DFT-PBEsol gives Pb substituting for In (site 1 of 2) in YScInN3 [C2] (1 in 6) a substitution energy of 2.11 eV.
PBEsol+U gives a (11-20)-oriented film of V3PO7 (approximately 8 Å thick, indexed in the unit cell of the ordered structure) an electron affinity of 3.68 eV.
PET-MAD-S 1.6 (machine-learned potential) gives neutral Zn_{i} in ordered Hg0.75Zn0.25S [P-43m] (32-atom cell, μi = μi(pure element)) a defect formation energy of 0.72 eV.
DFT-PBEsol gives Z-phase TaCrN(101) (11.1 Å thick film) a work function of 4.64 eV.
PET-OMat-S (machine-learned potential) predicts that ordered In2BiSe0.5S0.5 [F222] has a volume of 28.2 Å³ per atom.
optB88-vdW predicts that a 2D slab of NbSn2S4Se2 [C2/m] (2-layer slab) has a work function of 5.83 eV.
DFT (r2SCAN) predicts that Nb7ReRh8 [C2/m] (long dopant–dopant distance) has a shortest distance between the two Re atoms of 4.799 Å.
r2SCAN+D3(BJ)-ATM+SOC gives neutral Vac_{Si} in Ti2VSi2Ge [Cmmm] (simulation box of 36 atoms) a density of states within about 0.4 eV of the Fermi level of 0.643 states/eV per atom.
DFT (r2SCAN) gives Sc8TaSbS4 [Amm2] an elastic Debye temperature of 340.2 K.
SevenNet-l3i5 (machine-learned potential) predicts that O_{N} (site 1 of 2) in ScZr5N6 [C2/m] (1 out of 18) has a substitution energy of -1.56 eV.
hybrid DFT (HSE06) predicts that a neutral H interstitial in NiCu3 [I4/mmm] (32-atom cell, Cu-rich) (remark: doubtful: it includes the strain energy of another functional's geometry) has a defect formation energy of 0.02 eV.
hybrid DFT (HSE06) predicts that TaMo10(110) [C2/m] (4.1 Å thick film) (remark: doubtful: it includes the strain energy of another functional's geometry) has a surface energy of 3.30 J/m².
r2SCAN+rVV10 gives the (010) surface of CoNi5 [Cmmm] (10.4 Å film) a net moment of 0.93 μB per atom.
r2SCAN+SOC gives Ti5Sb(010) [Cmmm] (19.5 Å thick film) a density of states within about 0.2 eV of the Fermi level of 1.286 states/eV per atom.
HSE12 gives La4InTe3(100) [I4/mmm] (9.6 Å thick film) (remark: doubtful: it includes the strain energy of another functional's geometry) a surface energy of 0.51 J/m².
r2SCAN+rVV10 gives a neutral Pd vacancy in Hf2PdNi9 [P4/mmm] (48-atom cell) a density of states within about 0.4 eV of the Fermi level of 0.761 states/eV per atom, a spin polarisation near the Fermi level of -48.70 % and a largest spin moment on one atom of 0.821 μB.
hybrid DFT (HSE06) predicts that K2CdGeSe4(100) [I-42m] (4.0 Å thick film) has an electron affinity of 3.10 eV.
HSE03+SOC gives Rh2Pt(0001) [P-3m1] (19.9 Å thick film) (remark: doubtful: it includes the strain energy of another functional's geometry) a surface energy of 2.43 J/m².
PBEsol+DMFT gives CaPdBi(100) [Pnma] (3.7 Å thick film) a largest lasting moment of a d shell in the paramagnet of 0.015 μB, a largest instantaneous moment of a d shell of 0.586 μB and a mass enhancement of the quasiparticles of 1.007.
HSE06+D3(BJ) gives a 2D slab of ordered WS1.5Te0.5 [C2/m] (2-layer slab) a computed band gap of 1.42 eV.
HSE12s predicts that the (010) surface of Mg8Au3Bi2 [Cmmm] (7.3 Å film) (remark: doubtful: it includes the strain energy of another functional's geometry) has a surface energy of 0.61 J/m².
DFT-PBEsol gives a neutral Rb-on-Cs antisite in Cs2RbGaF6 [Fm-3m] (40-atom cell, from the pure elements) a defect formation energy of 0.20 eV.
r2SCAN+rVV10 predicts that Ca2MnWO6 [P21/c] (remark: not the ground state) has a largest spin moment on one atom of 4.263 μB. Experimentally, Ca2MnWO6 (P21/c) has an ordered moment of 4.91 μB (for Mn, 1.9 K, neutron powder diffraction).
DFT-PBEsol gives BaMnP2Se8(10-10) [P-3] (10.5 Å thick film) a largest spin moment on one atom of 2.716 μB.